According to LDA, PtS (P42/mmc) (remark: doubtful: it includes the strain energy of another functional's geometry) has a heat of formation of -0.5 eV per atom. When it is measured, the formation enthalpy is -82.4 kJ/mol (cooperite, 298.15 K).

At the GFN1-xTB (tight binding) level, orthorhombic ordered Ge₀.₁Si₀.₉ (Imm2) shows a V/N of 22 Å³ per atom.

According to PBEsol, orthorhombic TiTaSi₄ (Amm2) (ε_[010] = -0.5%, uniaxial) has a V/N of 14 Å³ per atom.

According to PBEsol, tetragonal La₂ScAlO₆ (I4/m) (biaxially strained by +1.6% in the (001) plane, cell otherwise fixed) has a me* of 0.71 m0.

At the GFN1-xTB (tight binding) level, monoclinic GeSi₂N₄ (Pm) shows a calculated minimum direct band gap of 4.173 eV.

At the PET-MAD-S 1.6 (machine-learned potential) level, monoclinic ordered Ba₀.₅Sr₀.₅Ga₄ (C2/m) shows a frequency of the lowest Γ-point optical mode (negative values denote imaginary frequencies) of 58.24 cm⁻¹.

At the PET-OMat-S (machine-learned potential) level, orthorhombic Pt₄Pd₂GeSi₂ (Immm) (remark: without LO-TO splitting) shows a highest optical phonon frequency at Γ of 390 cm⁻¹.

According to PBE, spinel CdAl2O4 (Fd-3m) has an incompressibility of 174 GPa.

According to HSE06@PBE, monoclinic Sb₂O₅ (P2₁/c) has a calculated minimum direct band gap of 1.853 eV.

According to PBE, cubic Ti₃Nb (Pm3̄m) has a density of electronic states g(E) within roughly 0.2 eV on either side of the Fermi level of 1.600 states/eV per atom and a mean Fermi velocity ⟨vF⟩ of 3.361 10⁵ m/s.

At the PBE+D3(BJ) level, trigonal ordered GaSe₀.₈₇₅S₀.₁₂₅ (P3m1) (pressurized to 1 GPa) shows a me* of 0.12 m0.

At the rev-vdW-DF2 level, monoclinic Ge₈SSe₄Te₃ (Pm) (ε_[010] = +4.5%, uniaxial) shows a longest Ge bond length in the first coordination shell of 3.086 Å and an average lateral strain of -1.518 %.

At the r2SCAN level, TaW6 (C2/m) (-2.4% biaxial strain in the (001) plane) shows an a-axis lattice constant of 9.837 Å, a b-axis lattice constant of 3.106 Å, a cell length c of 7.260 Å, a density of 19.41 g/cm³, a mean nearest-neighbor separation of 2.700 Å and a shortest center-to-vertex distance in the W coordination polyhedron of 2.690 Å.

At the LDA+SOC level, NaAu (Fd-3m) shows a density of electronic states g(E) within roughly 0.2 eV on either side of the Fermi level of 0.321 states/eV per atom.

At the PBEsol level, cubic perovskite CsMgF₃ shows an average high-frequency dielectric constant of 2.511, a directionally averaged long-wavelength refractive index of 1.585 and a birefringence Δn (ne − no) of 0.000.

At the PBE level, orthorhombic Ta₃Mn₃Sb₂ (Pmm2) ((010) biaxial strain, ε = +2.4%) shows a V/N of 17 Å³ per atom.

According to PBE, orthorhombic WSeO₆ (Pmma) (cell parameters taken from WMoO₆) (remark: doubtful) has a density of electronic states g(E) within roughly 0.4 eV on either side of the Fermi level of 0.476 states/eV per atom.

At the PBEsol level, double perovskite Ba₂YNbO₆ ((001) biaxial strain, ε = +0.75%) shows a calculated electronic band gap of 3.0 eV. Experiment gives unstrained Ba2YNbO6 (Fm-3m) a band gap of 3.8 eV (powder, diffuse reflectance).

According to PBE, a sheet of SnO (+1% biaxial strain in its plane) (remark: doubtful: the differences between the cells may be largely numerical noise or rounding) has a frequency of the lowest Γ-point optical mode (negative values denote imaginary frequencies) of 87.74 cm⁻¹.

At the PBEsol level, orthorhombic Ba₂Fe₄P₃Br₃ (Amm2) (ε_[100] = -1.5%, uniaxial) shows a V/N of 22 Å³ per atom.

At the PET-OMat-S (machine-learned potential) level, orthorhombic TiMoAl₄ (F222) (remark: without LO-TO splitting) shows a highest optical phonon frequency at Γ of 369 cm⁻¹.

At the PBE level, CoGa2O4 (Fd-3m) (+1% uniaxial strain along [110]) shows a maximum local spin moment of 2.540 Bohr magnetons, a strain energy of 0.614 meV atom⁻¹ and a σ (uniaxial, tension positive) of 1.963 GPa.

According to PBEsol, cubic CuRh₂O₄ (ε_[110] = +0.75%, uniaxial) (remark: doubtful) has an average lateral strain of -0.360 %.

According to PBE, trigonal ordered Ga₀.₅Al₀.₅N (P3m1) (ε_[11̄00] = +1.2%, uniaxial) has an a-axis lattice constant of 3.198 Å, a cell length c of 15.39 Å, a density of 4.594 g/cm³, a mean nearest-neighbor separation of 1.926 Å, a shortest center-to-vertex distance in the N coordination polyhedron of 1.909 Å and a longest N bond length in the first coordination shell of 1.988 Å.